Al5PtCu4 in P4/mmm by PET-MAD-S 1.6 (machine-learned potential) (remark: without LO-TO splitting) → top zone-centre optical mode 356 cm^-1
stannite copper manganese tin selenide, +2% biaxial strain in the (001) plane by LDA → N(E) within ~0.2 eV of EF 0.121 states/eV per atom, electron spin polarization in an energy window around EF 20.45 %, largest on-site spin moment 4.585 Bohr magnetons
ZrBaN2 in I-42d by GGA-PBEsol → cell volume per atom 18.9 A^3/atom
Al4GaPSb4 in R3m by optB88-vdW (remark: doubtful: it includes the strain energy of another functional's geometry) → formation energy from the elements -0.27 eV atom⁻¹
MoSSe in Cm, +0.75% biaxial strain in the (100) plane by HISS+SOC → calculated VBM–CBM gap 1.28 eV; vs experimental value: MoSSe (P3m1): optical gap 1.78 eV (film, 1 layer, 0 K, photoluminescence of the neutral exciton)
Bi2Pd8PtNi in C2/m by PET-MAD-S 1.6 (machine-learned potential) → lowest zone-center optical phonon frequency (negative if imaginary) 62.99 cm^-1
PtTe5 in P2/m, +2.25% shear strain between [010] and [100] by PET-OMat-S (machine-learned potential) → lowest zone-center optical phonon frequency (negative if imaginary) 32.33 cm^-1
RhRuBa2Ge2 in P-4m2, -1% uniaxial strain along [100] by GGA-PBEsol → lowest zone-center optical phonon frequency (negative if imaginary) 71.41 cm^-1
GaAlCa2Sb2O10 in C2 by LDA (remark: doubtful: it includes the strain energy of another functional's geometry) → formation energy from the elements -2.56 eV atom⁻¹
BiNbTi2 in P4/mmm by HSE06 → formation energy from the elements -0.19 eV atom⁻¹
MoW2C3 in Cm by r²SCAN → unit cell dimension a 7.581 Å, cell length b 2.912 Å, c-axis length 5.784 Å, volumetric mass density 13.31 g/cm3, mean nearest-neighbour distance 2.194 Å, lattice parameter β (conventional cell) 102.4 °
AlAu in Pnma by TPSS → N(E) within ~0.2 eV of EF 0.232 states/eV per atom